Simulation summary

We ran evGW0@r2SCAN on GaAl2N3 (space group Immm) (-0.75% biaxial strain in the (010) plane) and found that its calculated direct band gap is 4.870 eV. Experimentally, GaAl2N3 (alloy, P63mc) has a band gap of 4.87 eV (film, optical transmittance and reflectance).
When AgCOBr (space group Pmn21) is calculated with HSE06+D3, the V/N is 23.5 Å^3/atom.